Calculated properties

Crystal & Symmetry & Case & Method & Remark & Volume [Å³ per atom] & observed \\
\hline
Ge2SSe & Pm & +1% biaxial strain in the (001) plane & rVV10 & - & 24 & - \\
CuPt-ordered InP0.5As0.5 & - & - & SCAN & - & 27 & - \\
CdAl2SnSb4 & Cm & - & PET-OMAD-S (machine-learned potential) & - & 31 & - \\
monoclinic Ge2Sb2Se2Te3 & Cm & - & GGA-PBEsol & - & 28 & - \\
B2 AlSb & - & - & LDA & - & 21 & AlSb (F-43m): volume = 28.86 Å³/atom (diffraction) \\
Ga3AlSb4 & R3m & - & GGA-PBE & - & 31 & - \\
tetragonal ordered Na2S0.5Se0.5 & P4/mmm & -1% isotropic strain within the (001) plane & r2SCAN+D3(BJ) & - & 24 & - \\
chalcopyrite CuAlS2 & - & - & GGA-PBE & - & 19 & volume = 18.38 Å³/atom (diffraction) \\
Pb2SnZr3O9 & P-3m1 & - & r²SCAN & - & 14 & - \\
rhombohedral Cd2Zn2S3Se & R3m & - & GGA-PBEsol & - & 23 & - \\
monoclinic LaYSc2O6 & Pm & under 4.5 GPa pressure & GGA-PBE & - & 13 & - \\
SiO2 & P3121 & - & LDA & - & 12 & volume = 12.57 Å³/atom (diffraction) \\
HfTiSe4 & P-4m2 & - & GGA-PBE & - & 23 & - \\
orthorhombic Ba2AgSi3 & Fddd & uniaxial strain ∥ [001]: +1.2% & GGA-PBE & - & 27 & unstrained Ba2AgSi3 (Fddd): volume = 26.30 Å³/atom (diffraction) \\
GeSiC2 & P3m1 & - & GGA-PBE & - & 11 & - \\
tetragonal Pb2HgSn2Te5 & P4mm & +1% isotropic strain within the (001) plane & PET-OMAD-S (machine-learned potential) & - & 31 & - \\
cubic BaZrO3 & - & +3% isotropic strain within the (001) plane & PET-MAD-S 1.6+D3(BJ) (machine-learned potential) & - & 15 & unstrained BaZrO3 (Pm-3m): volume = 14.73 Å³/atom (diffraction) \\
3R-CaSi2 & R-3m & - & r²SCAN & - & 22 & CaSi2 (P-3m1): volume = 22.25 Å³/atom (diffraction) \\
rhombohedral CdCoO2 & R3m & - & GGA-PBE & not the ground state & 14 & - \\
hexagonal ZrSi2C3 & P6_3mc & - & GGA-PBEsol & - & 12 & - \\
cubic Ag & Fm-3m & - & r²SCAN & - & 17 & volume = 17.05 Å³/atom (293 K, diffraction) \\
trigonal Mg5ZnO6 & P31m & under 10 GPa pressure & rigid-ion Morse (force field) & - & 11 & - \\
Cd2STe & P63mc & - & PBEsol+D3(BJ) & - & 28 & - \\
orthorhombic HfTi4CN4 & Imm2 & - & PET-MAD-S 1.6 (machine-learned potential) & - & 10 & - \\
Zn6S5Se & P3m1 & - & Stillinger-Weber (force field) & - & 20 & - \\
trigonal Zr2Sn2S7Se & P3m1 & under 0.5 GPa pressure & r2SCAN+D3(BJ) & - & 23 & - \\
monoclinic Mg2Cd3HgTe6 & Cm & +2% isotropic strain within the (100) plane & GGA-PBE & - & 36 & - \\
orthorhombic ordered Mg0.75Zn0.25O & Cmmm & - & optB86b-vdW & - & 10 & - \\
hexagonal Zr5CuPb3 & P6_3/mcm & under 1 GPa pressure & EAM (force field) & doubtful: it relaxed to a cell whose proportions differ from the given one's by over 8% & 26 & - \\
monoclinic Al3PAsSb & Cm & - & GGA-PBE & - & 25 & - \\
cubic PdFe & Pm-3m & - & GGA-PBEsol & not the ground state & 13 & - \\
rhombohedral ordered Ga0.5Al1.5O3 & R-3 & - & MACE-MPA-0+D3(BJ) (machine-learned potential) & - & 9 & - \\